First-principles data

Task: estimate the AM05 result for orthorhombic lithium oxide in #62 (uniaxial [010] strain of +1%).
Answer: cell volume per atom 8.0 Å3/atom
Experiment gives unstrained Li2O (Fm-3m) a volume of 8.22 Å³/atom (diffraction).

Q: What does r²SCAN give for Cd2Zn3S5 in I-4m2?
A: The cell volume per atom is 21.7 Å3/atom.

Task: estimate the rVV10 result for monoclinic BiInSb2S6 in #8.
Answer: cell volume per atom 25.3 Å3/atom

Q: What does PBEsol give for AgBiSnS4 in Imma?
A: The cell volume per atom is 23.9 Å3/atom.

Q: What does PBEsol give for orthorhombic CaSrGaSi in #38?
A: The cell volume per atom is 26.5 Å3/atom.

Q: What does r2SCAN0 give for rhombohedral ordered InAs0.8Sb0.2 in #160 (1 GPa)?
A: The cell volume per atom is 28.7 Å3/atom.

Q: What does PET-OMat-S (machine-learned potential) give for monoclinic La2Fe2AlSiC in #8?
A: The cell volume per atom is 18.4 Å3/atom.

Task: estimate the PBEsol result for trigonal AgTlGeF6 in #149.
Answer: cell volume per atom 17.9 Å3/atom

Task: estimate the r2SCAN+D3(BJ)-ATM result for monoclinic Ba2V3O9 in #4.
Answer: cell volume per atom 14.7 Å3/atom
In experiments on it, the volume is 14.70 Å³/atom (diffraction).

Task: estimate the HSE06+D3(BJ) result for monoclinic Sb2SSe2 in #12.
Answer: cell volume per atom 25.2 Å3/atom

Task: estimate the WC result for cubic AuMgCuZn in #216.
Answer: cell volume per atom 14.8 Å3/atom

Q: What does PBEsol give for rhombohedral YBiO3 in #161?
A: The cell volume per atom is 15.4 Å3/atom.